Rb2Na4Ba6Sr3Te12 (space group #123)
functional: vdW-DF-cx
volume per atom: 39 A^3/atom

SrNd3Os4Si12 (space group #44)
functional: DFT (r2SCAN)
volume per atom: 18 A^3/atom

Fe9Al2B9 (space group #63)
functional: DFT (r2SCAN)
volume per atom: 9 A^3/atom

AcRuSi (space group #129)
functional: DFT (r2SCAN)
volume per atom: 24 A^3/atom

YScZrPbB3N (space group #187)
functional: DFT (r2SCAN)
volume per atom: 14 A^3/atom

Bi2S3 (space group #12)
functional: r²SCAN+rVV10
volume per atom: 26 A^3/atom
expt.: Bi2S3 (Pnma): volume 24.91 Å³/atom (diffraction)

HfZr2TiSi6Se2 (space group #99)
functional: DFT (r2SCAN)
volume per atom: 17 A^3/atom

Co5Pt4 (space group #139)
functional: DFT (r2SCAN)
volume per atom: 13 A^3/atom

Mn3(PO4)2 (space group #14)
functional: hybrid DFT (HSE06)
volume per atom: 12 A^3/atom
expt.: volume 12.00 Å³/atom (diffraction)

GaTi4Ge2AsO16 (space group #51)
functional: DFT (r2SCAN)
volume per atom: 10 A^3/atom

CsScTa2S6 (space group P63/mcm)
functional: DFT (r2SCAN)
volume per atom: 28 A^3/atom

K2Zn2ZrOS4 (space group #12)
functional: DFT (r2SCAN)
volume per atom: 21 A^3/atom

Ga2Te3 (space group #9)
functional: hybrid DFT (HSE06)
volume per atom: 32 A^3/atom

Zr3Ir3SiB2 (space group P-62m)
functional: DFT (r2SCAN)
volume per atom: 14 A^3/atom

cubic CeO2
functional: r²SCAN+U
volume per atom: 13 A^3/atom
expt.: volume 13.20 Å³/atom (diffraction)

Na2W6N9 (space group #189)
functional: DFT (r2SCAN)
volume per atom: 11 A^3/atom

V2W2MoO14 (space group #1)
functional: r²SCAN+D4
volume per atom: 14 A^3/atom

Na2Ti4Nb5N11 (space group #187)
functional: DFT (r2SCAN)
volume per atom: 11 A^3/atom

CaYSbTe (space group #123)
functional: DFT (r2SCAN)
volume per atom: 31 A^3/atom

La3BiO7 (space group #63)
functional: DFT (r2SCAN)
volume per atom: 16 A^3/atom

MgGa2SiN4 (space group #121)
functional: DFT (r2SCAN)
volume per atom: 11 A^3/atom

Zr9S2 (space group #141)
functional: DFT (r2SCAN)
volume per atom: 21 A^3/atom
expt.: volume 20.77 Å³/atom (diffraction)

PbGe24Si11O72 (space group #1)
functional: DFT (r2SCAN)
volume per atom: 15 A^3/atom

Co2NiPt3 (space group #12)
functional: DFT (r2SCAN)
volume per atom: 13 A^3/atom